Calculations on C4H5N3O2 in P1 with r2SCAN+D3(BJ) yield a cell parameter along the b axis of 5.653 Å, a lattice parameter c of 6.062 Å, a crystallographic density Dx of 1.624 g cm⁻³, an average nearest-neighbor distance ⟨dNN⟩ of 1.170 Å and a longest N–neighbour distance in the first coordination sphere of 1.456 Å. When it is measured, a = 3.898, b = 5.723, c = 6.267 Å (single crystal, 104.8 K, single-crystal X-ray diffraction, on the paper's own axes).